Calculations on RuCo$_{3}$Ni [No. 44] with MACE-MPA-0 (machine-learned potential) yield an incompressibility of 214 GPa.

Calculations on IrRuNi4Al6 [I4mm] with r²SCAN yield an incompressibility of 194 GPa.

With r²SCAN, we obtain for SrMnSb [No. 129] (at 4.5 GPa) an incompressibility of 64 GPa.

With SevenNet-l3i5 (machine-learned potential), we obtain for Hf$_{2}$CrMn [No. 225] an incompressibility of 148 GPa.

Calculations on LaNi12B6 [R-3m] with GGA-PBEsol yield an incompressibility of 211 GPa.

Calculations on MgSiN$_{2}$ (magnesium silicon nitride) [No. 8] with GGA-PBEsol yield an incompressibility of 178 GPa. Experimentally, MgSiN2 (Pna21) has a bulk modulus of 184 GPa (powder).

Calculations on Nb$_{5}$Ni$_{2}$ [No. 139] (constrained to the Nb$_{5}$Pd$_{2}$ lattice) with r²SCAN yield an incompressibility of 138 GPa.

With GGA-PBEsol, we obtain for CaYSe$_{2}$ [No. 194] an incompressibility of 66 GPa.